Simulation summary

rev-vdW-DF2 run on MgPbO2 in P4mm, neutral Pb vacancy (site 1 of 3), 24-atom cell finished: average outward breathing displacement of the defect's nearest neighbours = 0.577 angstrom, maximum atomic displacement in the host lattice = 0.906 angstrom
MACE-MPA-0 (machine-learned potential) run on moncheite (PtTe2), neutral oxygen interstitial (O(i)), supercell of 27 atoms, under tellurium-rich conditions (remark: doubtful: it includes the strain energy of another functional's geometry) finished: formation energy = -0.03 eV
PBE run on ordered Sn0.25Ge0.75 in Pmn2_1, (100) slab, 8.4 Å layer with hydrogen surface passivation finished: surface energy referenced to the bulk and molecular H2 = 0.360 J m⁻²
HSEsol run on ZnSnAs2 in P3m1, (11-20) slab, 8.4 Å thick layer finished: theoretical energy gap = 1.01 eV; vs experiment: bulk ZnSnAs2 (I-42d): band gap = 0.7 eV
PBEsol run on pyrite-type PtP2 in Pa-3, (001) surface, 5.7 Å film finished: surface energy per unit area = 1.43 J m⁻²
PBEsol run on RhCo in P6_3/mmc finished: minimum optical phonon frequency ω_min at the Γ point (imaginary modes negative) = 87.54 cm-1
PBE+D3(BJ) run on ZrSn3S8 in P2/m, isolated sheet, layer number N = 1 finished: theoretical smallest valence-to-conduction band gap at the same k-point = 1.257 eV
r2SCAN run on ordered Sn1.5Ge1.5N4 in P-6, sulfur substituting for nitrogen (SN) (next to 1 Ge and 2 Sn), site fraction 1/16 finished: theoretical maximum bandgap in the neighbourhood of the Fermi energy = 0.880 eV, theoretical gap between the highest occupied and lowest unoccupied levels = 0.000 eV
r2SCAN run on Cu4InGa3O8 in P2/m, neutral copper vacancy defect (VCu) (site 1 of 2), supercell of 32 atoms finished: highest spin magnetic moment among all atomic sites = 0.153 μ_B
r2SCAN+rVV10 run on W2Mo2S5Se3 in Cm finished: theoretical smallest valence-to-conduction band gap at the same k-point = 1.654 eV
LDA run on Ba2Li2CS in P-6m2, neutral carbon vacancy defect (VC), supercell of 24 atoms (remark: doubtful: the moment doesn't fit the electron count, so bands are partly filled on this k-mesh) finished: total spin magnetic moment of the cell = 0.890 μ_B, highest spin magnetic moment among all atomic sites = 0.015 μ_B
PBE run on HfZrCN in P4/mmm finished: formation energy = -1.40 eV/atom
PBEsol run on ZrTiSe2S2 in Cmmm finished: mean Se–neighbor distance (3 nearest neighbors) = 2.597 angstrom
PBEsol run on millerite (NiS) in R3m finished: a-axis lattice constant = 9.409 angstrom, unit cell dimension c = 3.094 angstrom, crystallographic density Dx = 5.718 g/cc, mean nearest-neighbour (NN) spacing = 2.210 angstrom, minimum distance between any two atoms = 2.210 angstrom; vs experiment: a = 9.616, c = 3.152 Å (millerite), density = 5.5 g/cm³ (rhombohedral)
PBE run on tetragonal SrHfO3, (100) slab, 5.8 Å thick layer finished: EA = 1.76 eV
r2SCAN run on Ga2NP in P3m1, (11-20) slab, 7.0 Å thick layer (remark: doubtful: it includes the strain energy of another functional's geometry) finished: surface energy per unit area = 0.43 J m⁻²
PBE0@PBE run on Li2AgBr3 in C2/m, (010) slab, 18.0 Å thick layer finished: theoretical energy gap = 4.56 eV
PBEsol run on PbIBr, sheet (remark: doubtful: it includes the strain energy of another functional's geometry) finished: enthalpy of mixing from the two-dimensional end members PbI2 and PbBr2 of the same structure type = 3.041 meV/atom
PBE run on TaWMoN3 in P3m1, neutral molybdenum vacancy defect (VMo), 24-atom cell, chemical potentials of the pure elements (remark: doubtful: it includes the strain energy of another functional's geometry) finished: formation energy = -1.29 eV
LDA run on TlGaTeS in R3m, sheet, 1 layer finished: theoretical energy gap = 0.00 eV
rev-vdW-DF2 run on ordered Si2.5Ge0.5C2 in Cm, bismuth substituting for silicon (BiSi) (site 2 of 5), site fraction 1/15 (remark: doubtful: it includes the strain energy of another functional's geometry) finished: substitution energy E_sub = 5.09 eV
PBEsol run on Pb4Hf2ZrSnO12 in Amm2 (remark: doubtful: the cell and its end members may not have kept one structure) finished: energy of mixing ΔE_mix (reference states: Pb2HfZrO6 and Pb2HfSnO6, both in space group Pmm2) = -7.188 meV/atom
PBEsol run on ordered In1.5Ga0.5O3 in R3 finished: formation energy = -1.68 eV/atom
PBEsol+D3 run on CuAlTe2 in I-42d, (110) slab, 6.5 Å thick layer finished: theoretical smallest valence-to-conduction band gap at the same k-point = 0.345 eV; vs experiment: bulk CuAlTe2 (I-42d): band gap = 2.06 eV